- trigonal AlVO4 (space group P3_121): DFT-r2SCAN electron self-trapping energy 0.81 eV, depth of the self-trapped electron's level 1.78 eV, self-trapping energy of an electron on a metal or metalloid 0.81 eV
- GaAl3O6 (space group Pna21): DFT-HSE06 calculated band gap 5.9 eV; vs expt.: GaAl3O6 (alloy, R-3c): band gap 7.88 eV (film, XPS energy-loss onset)
- Cu4Al3Te7 (space group Cmc21): DFT-r2SCAN formation energy -0.4 eV/atom
- Bi2O3 (space group P42/n): DFT-r2SCAN energy above competing phases 15 meV/atom
- hexagonal YSF: DFT-HSE06 calculated band gap 3.6 eV
- orthorhombic MnGe2O6 (space group Pbcn), (310) face: DFT-r2SCAN ionization energy 7.7 eV
- orthorhombic Ni3Ga2Ge (space group P2_12_12_1): DFT-r2SCAN shear modulus 69 GPa, Young's modulus 181 GPa
- Fe3Pd2Au (space group C2/m): DFT-r2SCAN bulk modulus 164 GPa
- orthorhombic Ba7CuFe8As16O44 (space group Amm2): r²SCAN+U volume 16 Å³/atom
- orthorhombic Y3Ge5, (011) face: DFT-r2SCAN surface energy 0.9 J/m2
- N-wollastonite (YSiO2N) (space group C2/c): DFT-r2SCAN net magnetic moment 0.0 μB/atom
- cubic Ni2NbSn (space group Fm-3m), (111) face, without spin polarization: DFT-r2SCAN work function 4.8 eV
- LiZn2BS4 (space group I-4): DFT-r2SCAN mean electron effective mass 0.43 m_e
- orthorhombic Mn2B (space group Cmcm), (010) face, slab: large: DFT-r2SCAN adsorption energy of H by r2SCAN -0.62 eV, adsorption energy of Cl by r2SCAN -2.13 eV, adsorption energy of H less that of Cl by r2SCAN 1.50 eV
- Ba4AgCu3S4F4 (space group P-42m): DFT-HSE06 calculated band gap with spin-orbit coupling 2.81 eV, density 5.53 g/cm³, energy above competing phases 10 meV/atom
- rhombohedral LiTiB3 (space group R-3m): DFT-r2SCAN bulk modulus 79 GPa
- tetragonal SrCoAl (space group P4/nmm), (001) face: DFT-r2SCAN surface energy 0.3 J/m2
- monoclinic Co8(IO3F)(SO4)7 (space group Cm): r²SCAN+U shear modulus 32 GPa, Young's modulus 84 GPa
- rhombohedral ScInI6 (space group R3): DFT-r2SCAN density 4.59 g/cm³, energy above competing phases 7 meV/atom, cohesive energy 2.78 eV/atom
- trigonal Bi3SeBr7 (space group P3m1), (11-20) face: DFT-r2SCAN surface energy 0.2 J/m2
- tetragonal PbVO3 (space group P4mm), (001) face: r²SCAN+rVV10 surface energy 0.9 J/m2
- trigonal AgCr2As2S4 (space group P3m1): DFT-r2SCAN (remark: the magnetic order is undecided) largest atomic moment 2.74 μB, magnetisation 0.38 T, size of the spin polarisation at Fermi level 75 %, lead of parallel spins over the best other order 2 meV per magnetic atom
- orthorhombic NbPt (space group Pmmm): DFT-r2SCAN formation energy -0.5 eV/atom
- orthorhombic ScSi (space group Cmcm), (021) face: RPBE adsorption energy of H by RPBE -0.09 eV